DFT results

Crystal, Symmetry, Method, Remark, Result, expt.
Ca3FeSi2O8, #26, r2SCAN+U, -, largest atomic moment 3.48 μB; magnetisation 0.00 T; lead of parallel spins over the best other order -1 meV per magnetic atom, -
Fe3Ni, #65, r2SCAN, -, largest atomic moment 2.86 μB; magnetisation 2.24 T; size of the spin polarisation at Fermi level 63 %; lead of parallel spins over the best other order 42 meV per magnetic atom, -
Li2Ni3F8, #212, r2SCAN+U, the magnetic order is undecided, largest atomic moment 1.74 μB; magnetisation 0.48 T; lead of parallel spins over the best other order 0.0 meV per magnetic atom, -
Pm4HgS2, #166, r2SCAN+rVV10, 4f moments left out; the magnetic order is undecided, largest atomic moment 0.09 μB; magnetisation 0.03 T; size of the spin polarisation at Fermi level 34 %, -
VZnAl2, #139, r2SCAN, -, largest atomic moment 1.00 μB; magnetisation 0.19 T; size of the spin polarisation at Fermi level 80 %; lead of parallel spins over the best other order 24 meV per magnetic atom, -
D019 Mn3Ga, P63/mmc, r2SCAN, -, largest atomic moment 3.76 μB; magnetisation 0.77 T; size of the spin polarisation at Fermi level 5 %; lead of parallel spins over the best other order -94 meV per magnetic atom, "ordered moment = 2.4 μB (D0_19, for Mn); Mn3Ga (D0_19, P63/mmc): saturation magnetisation = 0.0591 T (300 K, sputtered film on Ru (0001))"
BaY2O2, #139, r2SCAN, the magnetic order is undecided, largest atomic moment 0.08 μB; magnetisation 0.01 T; size of the spin polarisation at Fermi level 24 %, -
FeIn2S4, P-3m1, r2SCAN+rVV10, the magnetic order is undecided, largest atomic moment 3.46 μB; magnetisation 0.00 T, -
melilite-type Ca2CoSi2O7, -, r2SCAN+U, -, largest atomic moment 2.50 μB; magnetisation 0.00 T; lead of parallel spins over the best other order -3 meV per magnetic atom, "ordered moment = 3.1 μB (melilite (averaged tetragonal structure), single crystal, for Co, 2 K, single-crystal neutron diffraction)"
Ni2Rh, #71, r2SCAN, -, largest atomic moment 0.93 μB; magnetisation 0.86 T; lead of parallel spins over the best other order 84 meV per magnetic atom, -
CuMnCl3, #148, r2SCAN+U+rVV10, -, largest atomic moment 4.49 μB; magnetisation 0.00 T; lead of parallel spins over the best other order -1 meV per magnetic atom, -
Ca2VO3, Immm, r2SCAN+U, -, largest atomic moment 2.25 μB; magnetisation 0.00 T; lead of parallel spins over the best other order -79 meV per magnetic atom, -